AgNa$_2$F$_3$ (Immm, orthorhombic) by DFT-PBEsol => atomic volume 13.3 A^3/atom
Rb4HClBr2 (P2/m) by MACE-MPA-0 (machine-learned potential) => atomic volume 37.1 A^3/atom
Mg$_2$Li$_2$Sr$_3$P$_4$ (P-3m1, trigonal) by OFR2 => atomic volume 22.2 A^3/atom
TiHfTaGe6 (P2) by DFT-r2SCAN => atomic volume 16.4 A^3/atom
Mg3Cu3In (R-3m) by DFT (LDA) => atomic volume 16.5 A^3/atom
ordered Sn$_{0.5}$Ge$_{0.125}$Si$_{0.375}$ (Cm, monoclinic) by DFT (LDA) => atomic volume 26.2 A^3/atom
ordered Ti$_{0.5}$Zr$_{0.5}$MoSi (I4mm, tetragonal) by DFT-r2SCAN => atomic volume 16.4 A^3/atom
La$_3$Na$_3$S$_3$Te$_2$Se (Cm, monoclinic) by BEEF-vdW => atomic volume 29.4 A^3/atom
RhIrMo$_2$ (P4/mmm, tetragonal), +1.6% (001) biaxial strain by optB88-vdW => atomic volume 15.2 A^3/atom
L10 PtV by r²SCAN-L => atomic volume 14.2 A^3/atom [expt.: volume = 14.08 Å³/atom (diffraction)]
B2 AlY by HSEsol => atomic volume 22.6 A^3/atom
ordered Sn$_{0.5}$Ge$_{0.5}$ (Cmc2$_1$, orthorhombic) by DFT-PBEsol => atomic volume 27.1 A^3/atom
CuAu$_2$Pt (Cmmm, orthorhombic) by PET-OMat-S (machine-learned potential) => atomic volume 16.0 A^3/atom
ordered CuGa$_{0.5}$Al$_{0.5}$S$_2$ (I-42m, tetragonal) by HSE12s => atomic volume 18.8 A^3/atom
AlN (Fm-3m), -1.2% biaxial strain in the (001) plane by PET-OMat-S (machine-learned potential) => atomic volume 8.3 A^3/atom [expt.: unstrained AlN (P63mc): volume = 10.43 Å³/atom (diffraction)]
ordered Sn$_{0.375}$Si$_{0.625}$ (I-42m, tetragonal) by GFN1-xTB (tight binding) => atomic volume 25.5 A^3/atom
SnCuPdPt (I-4m2, tetragonal) by DFT (LDA) => atomic volume 14.8 A^3/atom
Hg2TeSe (P-4m2) by PBEsol+D3(BJ) => atomic volume 30.7 A^3/atom
Ag$_2$P (Fm-3m, cubic) by DFT-r2SCAN => atomic volume 18.5 A^3/atom
BaZn (Cmcm) by MS2 => atomic volume 34.2 A^3/atom
Cu2CdSiSSe3 (Cm), +0.8% uniaxial strain along [100] by DFT-HSE06 => atomic volume 21.9 A^3/atom
ZnCd$_2$Ca$_2$Te$_5$ (R3m, rhombohedral) by DFT-HSE06 => atomic volume 37.4 A^3/atom
Ni$_4$Ti (I4/m, tetragonal) by DFT-r2SCAN => atomic volume 11.3 A^3/atom
AlCuScLi (F-43m, cubic) by MACE-MPA-0 (machine-learned potential) => atomic volume 15.3 A^3/atom
SbSeI (P6$_3$mc, hexagonal) by HSE06+D3(BJ) => atomic volume 30.6 A^3/atom [expt.: SbSeI (Pnma): volume = 31.15 Å³/atom (diffraction)]
CoZn$_3$N (P4/mmm, tetragonal), +2% axial strain in the [001] direction by DFT-r2SCAN => atomic volume 12.5 A^3/atom
Ru$_2$LaBaGe$_2$ (P4mm, tetragonal) by vdW-DF-C09 => atomic volume 23.4 A^3/atom
CdPbF6 (R-3), -1.5% biaxial strain in the (0001) plane by PET-MAD-S 1.6 (machine-learned potential) => atomic volume 15.5 A^3/atom
SnHf$_3$O$_8$ (Immm, orthorhombic) by PET-OMat-S+D3(BJ) (machine-learned potential) => atomic volume 12.5 A^3/atom
AlTaZrC (P6$_3$mc, hexagonal) by WC => atomic volume 15.4 A^3/atom
rock-salt GaTe, +1.5% (001) biaxial strain by optB88-vdW => atomic volume 26.6 A^3/atom [expt.: unstrained GaTe (C2/m): volume = 29.94 Å³/atom (diffraction)]
Ti$_2$GeN (P6$_3$/mmc, hexagonal) by rev-vdW-DF2 => atomic volume 12.7 A^3/atom